Simulation summary

Compound; Symmetry; observed; Method; Theoretical Eg^dir [eV]; Theoretical band gap including spin-orbit coupling [eV]; Crystal density [g/cm3]; Energy above the convex hull of competing phases [meV/atom]
Sr2YNbO6; P21/c; band gap 3.9 eV (powder, diffuse reflectance); r²SCANh; 4.75; 4.71; 5.37; -34